{"compound": "ScTiV2", "space_group": "Fm-3m", "method": "GGA-PBEsol", "volume [Å³/atom]": 16.7}
{"compound": "Sr4Ru3O10", "space_group": "Cmce", "method": "r²SCAN", "volume [Å³/atom]": 12.8, "measured": "volume = 12.87 Å³/atom (diffraction)"}
{"compound": "CeBi6O12", "space_group": "P-1", "method": "r²SCAN", "volume [Å³/atom]": 15.7}
{"compound": "PtBe4Al", "space_group": "R-3m", "method": "r²SCAN", "volume [Å³/atom]": 9.9}
{"compound": "Ti4ZnB4", "space_group": "Immm", "method": "r²SCAN", "volume [Å³/atom]": 10.9}
{"compound": "RhCu3Be4", "space_group": "Im-3m", "method": "r²SCAN", "volume [Å³/atom]": 9.9}
{"compound": "HfSb", "space_group": "P2_13", "method": "r²SCAN", "volume [Å³/atom]": 22.1}
{"compound": "AuS3O9F3", "space_group": "P2_1/c", "method": "HSE06+D3", "volume [Å³/atom]": 14.8, "measured": "volume = 15.06 Å³/atom (diffraction)"}
{"compound": "CdSc2O4", "space_group": "Fd-3m", "method": "r²SCAN", "volume [Å³/atom]": 13.0}
{"compound": "Be2BAsSeS", "space_group": "P3m1", "method": "r²SCAN", "volume [Å³/atom]": 15.1}
{"compound": "MnCd2In4Pb2", "space_group": "C2/m", "method": "r²SCAN", "volume [Å³/atom]": 25.5}
{"compound": "Al4Si3N8", "space_group": "R3m", "method": "HSE", "volume [Å³/atom]": 10.3}
{"compound": "Pb2MgS3", "space_group": "P4/mmm", "method": "r2SCAN+rVV10", "volume [Å³/atom]": 23.9}
{"compound": "Mg3In3Ge2", "space_group": "P6_3/mcm", "method": "r²SCAN", "volume [Å³/atom]": 22.0}
{"compound": "PbPoS3", "space_group": "R3c", "method": "r2SCAN+rVV10", "volume [Å³/atom]": 28.2}
{"compound": "Si28B4C31", "space_group": "P-43m", "method": "r²SCAN", "volume [Å³/atom]": 10.2}
{"compound": "NbSI2", "space_group": "P1", "method": "r2SCAN+rVV10", "volume [Å³/atom]": 31.0}
{"compound": "dicopper selenide", "space_group": "P42_12", "method": "r2SCAN+rVV10", "volume [Å³/atom]": 17.9, "measured": "Cu2Se (F-43m): volume = 16.60 Å³/atom (diffraction)"}
{"compound": "Fe2RuTe3Se3", "space_group": "P212121", "method": "r2SCAN+rVV10", "volume [Å³/atom]": 18.7}
{"compound": "Cu7Be6", "space_group": "P4/m", "method": "r²SCAN", "volume [Å³/atom]": 9.7}
{"compound": "Mg2Cu3Zn", "space_group": "P63/mmc", "method": "r²SCAN", "volume [Å³/atom]": 14.4}
{"compound": "Zr2TiGeO8", "space_group": "I-42m", "method": "r²SCAN", "volume [Å³/atom]": 10.4}
{"compound": "Sn4SiTe5", "space_group": "R3m", "method": "r2SCAN+rVV10", "volume [Å³/atom]": 30.4}
{"compound": "LaBi2Te4I", "space_group": "R3m", "method": "optB86b-vdW", "volume [Å³/atom]": 37.1}
{"compound": "V2Au3N", "space_group": "P-3m1", "method": "r²SCAN", "volume [Å³/atom]": 14.2}
{"compound": "CdGa2SiP4", "space_group": "I-42m", "method": "r²SCAN", "volume [Å³/atom]": 20.8}
{"compound": "Cu2In2Se3S", "space_group": "C2", "method": "r²SCAN", "volume [Å³/atom]": 23.6}
{"compound": "Ag2MgSiO4", "space_group": "I-4", "method": "r²SCAN", "volume [Å³/atom]": 12.9}
{"compound": "GeP", "space_group": "R-3m", "method": "r²SCAN", "volume [Å³/atom]": 22.7, "measured": "GeP (C2/m): volume = 20.75 Å³/atom (90 K, diffraction)"}
{"compound": "BaLaNb2O3N3", "space_group": "P1", "method": "HSE", "volume [Å³/atom]": 13.7}
{"compound": "Cs2NaIrF6", "space_group": "Fm-3m", "method": "r²SCAN", "volume [Å³/atom]": 16.7}
{"compound": "CsBaTaWO6", "space_group": "F-43m", "method": "r²SCAN", "volume [Å³/atom]": 13.6}